Calculated properties

K₂NiO₂ (I4/mmm), -1% biaxial strain in the (001) plane / DFT-PBEsol / maximum site-projected spin moment 1.200 μB
In₂CS (11-20) (R3m), 5.7 Å thick film / DFT-PBEsol / conduction band minimum below the vacuum level 4.4 eV
ScAl₂BiO₆ (R3) / DFT-PBE / formation enthalpy -2.6 eV/atom
Sn₂GeSi (11-20) (R3m), d_slab = 8.6 Å, hydrogen termination / DFT-PBEsol / conduction band minimum below the vacuum level 3.6 eV
B20 cobalt monosilicide (001) (P2₁3), 8.8 Å thick film / RPBE (remark: doubtful: it includes the strain energy of another functional's geometry) / surface energy 1.7 J/m2
vanadium(IV) selenide (VSe₂) (P-3m1), 2D form, 1L / optB88-vdW (remark: doubtful: it includes the strain energy of another functional's geometry) / formation enthalpy -0.6 eV/atom
Cu₃VSeS₃ (R3m) / PET-OMat-S (machine-learned potential) / transverse sound velocity v_t of the polycrystalline aggregate 2.420 km/s / Debye temperature from elastic constants 293.0 K
KMgAs (P4/nmm), (100) surface, 9.2 Å film / GLLB-SC / computed E_g^dir 2.920 eV
lead(II) selenide (PbSe), (110) surface slab, approximately 9 Å thick / HSE06@PBE / conduction band minimum below the vacuum level 3.5 eV
HfFeSe (110) (F-43m), 10.1 Å thick film / DFT-PBE (remark: doubtful: it includes the strain energy of another functional's geometry) / surface energy 1.3 J/m2
Sr4AlGa3Ge4 (P-6m2) / PBEsol+D3(BJ) (remark: doubtful: it includes the strain energy of another functional's geometry) / enthalpy of mixing ΔH_mix from the P-6m2 end members SrAlGe and SrGaGe 0.728 meV per atom
MnP-type palladium monogermanide (Pnma) / DFT-PBEsol / volume 16 Å^3/atom [expt.: volume = 15.75 Å³/atom (diffraction)]
Ta₂Br₅Cl₃ (Cm), V_Br⁰ (site 2 of 3), 30-atom supercell, referenced to the pure elements / optB88-vdW (remark: doubtful: it includes the strain energy of another functional's geometry) / ΔE_f 3.0 eV
CaGa₂ (P6₃/mmc) / PET-OMat-S (machine-learned potential) / volume 22 Å^3/atom
Co₂TaNb₅S₁₂ (P321) / LAK (remark: doubtful: it includes the strain energy of another functional's geometry) / enthalpy of mixing ΔH_mix from the P6322 end members CoTa₃S₆ and CoNb₃S₆ 1.300 meV per atom
Ni₄Al₃Sn (Im-3m), V_Sn⁰, supercell of 32 atoms / DFT (LDA) / average DOS within approximately ±0.4 eV of the Fermi level 0.460 states/eV per atom
Sn2AsBr (Pmn21), sheet, 1 layer / DFT (LDA) (remark: doubtful: it includes the strain energy of another functional's geometry) / formation enthalpy -0.4 eV/atom
CuH2 (P42/mnm), (100) surface, 12.5 Å film / DFT (LDA) / computed band gap E_g 0.0 eV
InAlGa2As4 (P-42m) / PET-OMat-S (machine-learned potential) / frequency of the highest optical mode at Γ in the computed cell 331.0 cm^-1 / enthalpy of mixing ΔH_mix from the P-43m end members InGa₃As₄ and InAl₃As₄ 0.963 meV per atom
magnesium metasilicate (MgSiO₃) (R32) / HSE06@PBE / computed band gap E_g 6.8 eV [expt.: MgSiO3 (enstatite, Pbca): band gap = 8.8 eV (300 K, normal-incidence specular reflectance)]
WMo₃S₆Se₂ (P3m1), V_Se⁰ (next to 3 W), 36-atom supercell, referenced to the pure elements / PBE+D3(BJ) / ΔE_f 2.7 eV
Ga₂NP (11-20) (P3m1), 7.0 Å thick film / PBE+D3(BJ) / conduction band minimum below the vacuum level 4.2 eV
C54 TiSi2 (Fddd), (100) surface, 4.8 Å film / WC / average DOS within approximately ±0.2 eV of the Fermi level 0.619 states/eV per atom
Al2TeSe (P63mc), Sb substituting for Se, 1 in 8 / DFT-r2SCAN / computed maximum bandgap in the neighbourhood of the Fermi energy 0.731 eV / computed energy gap between occupied and unoccupied states 0.000 eV
GaScO3 (C2/m), (001) surface, 11.7 Å film / DFT-PBE / surface energy 1.4 J/m2
Ir₂NiSi₆ (Immm) / RPBE / average DOS within approximately ±0.2 eV of the Fermi level 0.249 states/eV per atom
Ni₂GeSi (010) (Pmc2₁), 11.5 Å thick film / DFT (LDA) / WF 4.5 eV
ZrTiS₄ (P2₁/m) / DFT-PBEsol / cell length a 6.403 Å / lattice parameter b 3.655 Å / length of lattice vector c 9.868 Å / theoretical density 4.047 g/cm3 / mean nearest-neighbour (NN) spacing 2.466 Å / conventional unit cell angle β 108.2 deg
ScGa₂AlN₄ (P3m1), V_Al⁰, supercell of 32 atoms / DFT-PBE / mean outward displacement of first-shell atoms from the defect site 0.252 Å / largest atomic shift in the host crystal 0.274 Å
scheelite-type NaO₄I (001) (I4₁/a), 5.9 Å thick film / PBE0@PBE / computed band gap E_g 5.4 eV
SnPbO₂ (P4/nmm), 2D form, layer count 2 / DFT-r2SCAN / conduction band minimum below the vacuum level 3.6 eV
CoNiSi₂ (P2₁) / DFT-PBE / formation enthalpy -0.5 eV/atom